DFT results

When monoclinic AlGaIn2Te4 (C2, monoclinic) is calculated with AM05, the computed minimum direct band gap is 0.605 eV.
When hexagonal FeGe (-2.4% uniaxial strain along [1-100]) is calculated with WC, the net spin moment is 0.69 μ_B/atom. When unstrained FeGe (cubic B20, P213) is measured, the saturation moment per atom is 0.5 μB.
When trigonal Hf2O6Sn (P-31m, trigonal) is calculated with WC, the ΔHf is -2.84 eV atom⁻¹.
When LiMgPdSn-type AlCoFeTi is calculated with vdW-DF2 (remark: doubtful: the gap is so narrow that the bands may be crossed or inverted), the computed energy gap is 0.11 eV.
When monoclinic Bi2GeIn2 (C2/m, monoclinic) (on the lattice of In2SnBi2) is calculated with mBEEF (remark: doubtful), the N(E) within ~0.2 eV of EF is 0.372 states/eV per atom.
When tetragonal CuGa2PdSr (I-4m2, tetragonal) is calculated with DFT-PBEsol (remark: without LO-TO splitting), the ω_max(Γ) is 219 1/cm.
We ran DFT-HSE06 on CsCl-type AlRh (-1% biaxial strain in the (111) plane) and found that its V/N is 12.9 Å^3/atom.
When trigonal AgAu2Cu9 (P-3m1, trigonal) is calculated with DFT-PBEsol (remark: without LO-TO splitting), the ω_max(Γ) is 232 1/cm.
We ran r2SCAN+D3(BJ) on orthorhombic CaCu2 (Imma, orthorhombic) (remark: doubtful: it includes the strain energy of another functional's geometry) and found that its ΔHf is -0.07 eV atom⁻¹.
When Al5C3N (P63mc) (+3% biaxial strain in the (10-10) plane, other dimensions held) is calculated with HSE12s, the computed minimum direct band gap is 2.474 eV.
We ran MACE-MPA-0 (machine-learned potential) on tetragonal CoMgO2 (P4/mmm, tetragonal) (remark: not the ground state) and found that its V/N is 10.0 Å^3/atom.
We ran GLLB-SC on cristobalite-type GeO2 (P41212, tetragonal) and found that its computed minimum direct band gap is 6.475 eV. Experimentally, GeO2 (rutile, P42/mnm) has a band gap of 4.68 eV (10 K, optical absorption).
We ran DFT-PBEsol on Al5As4Sb (I-4) and found that its bulk modulus is 68 GPa.
When tetragonal Ag2AlBSe4 (I-4, tetragonal) is calculated with DFT-PBEsol, the V/N is 21.3 Å^3/atom.
We ran DSH on monoclinic O7P2Sr2 (C2/m, monoclinic) (+1.12% shear strain between [001] and [010]) and found that its computed energy gap is 9.28 eV.
When hexagonal BIr (P63/mmc, hexagonal) is calculated with rSCAN, the N(E) within ~0.2 eV of EF is 0.141 states/eV per atom.
When tetragonal CaCuFTe (P4/nmm, tetragonal) (+0.75% biaxial strain in the (001) plane) is calculated with SevenNet-0 (machine-learned potential), the total energy per atom referenced to zero strain is 0.532 meV per atom and the mean in-plane stress σ∥ (positive = tensile) is 0.578 GPa.
When wolframite-type InO4Ta is calculated with vdW-DF3-opt1, the computed minimum direct band gap is 3.805 eV.
When Al2AsSb (P3m1) is calculated with AM05 (remark: without LO-TO splitting), the ω_max(Γ) is 352 1/cm.
We ran PET-OMAD-S (machine-learned potential) on tetragonal AlCu2Pt (P4/mmm, tetragonal) and found that its V/N is 12.8 Å^3/atom.
When tetragonal Al3GaLa (I4mm, tetragonal) is calculated with DFT (LDA), the ΔHf is -0.45 eV atom⁻¹.
When GaAsO4 (I-4) is calculated with HISS, the computed energy gap is 6.52 eV.
We ran rVV10 on trigonal PtTe2 (P-3m1, trigonal) and found that its V/N is 26.6 Å^3/atom. When PtTe2 (P-3m1) is measured, the volume is 24.43 Å³/atom (diffraction).
When tetragonal Li2NaS4Ta (P-42m, tetragonal) (+4.5% biaxial strain in the (001) plane) is calculated with TASK, the computed energy gap is 4.05 eV.
We ran rSCAN on tetragonal ScW (P4/nmm, tetragonal) and found that its computed energy gap is 0.00 eV.
We ran PET-MAD-S 1.6 (machine-learned potential) on tetragonal BaMg2Zn2 (I4/mmm, tetragonal) and found that its bulk modulus is 31 GPa.
When BiSeCl (P21/m) is calculated with DFT (LDA), the ΔHf is -0.78 eV atom⁻¹.
When CuAu-ordered CuInTe2 is calculated with PET-MAD-S 1.6 (machine-learned potential), the total energy with respect to the I-42d structure is 1.42 meV per atom.
We ran DFT-PBEsol on monoclinic BaCs2SSe3Zn2 (Cm, monoclinic) and found that its shear modulus (VRH average) is 12.13 GPa, its polycrystalline Young's modulus (Hill) is 29.71 GPa, its νH is 0.225, its polycrystalline longitudinal sound velocity is 2.697 km s⁻¹ and its transverse acoustic velocity vT in polycrystalline form is 1.607 km s⁻¹.
When Cu2Ti4SbP5 (Fmm2) is calculated with DFT-PBEsol (remark: doubtful), the formation energy referenced to the P-4m2 phases of CuTi2Sb3 and CuTi2P3 is 69.32 meV per atom.
We ran DFT-r2SCAN on monoclinic GeLi2SeTe (P21/m, monoclinic) and found that its harmonic average of the effective mass of holes over crystal directions is 0.809 m₀.
When tetragonal CuHfSc (P4/nmm, tetragonal) is calculated with DFT-PBEsol, the C33 is 137.7 GPa, the C44 is 52.49 GPa, the directionally averaged bare plasma frequency is 3.818 eV, the ħω_p,ab is 4.243 eV, the direction-averaged ρλ is 10.78 10⁻¹⁶ Ω m² and the product of resistivity and electron mean free path in the ab plane is 8.773 10⁻¹⁶ Ω m².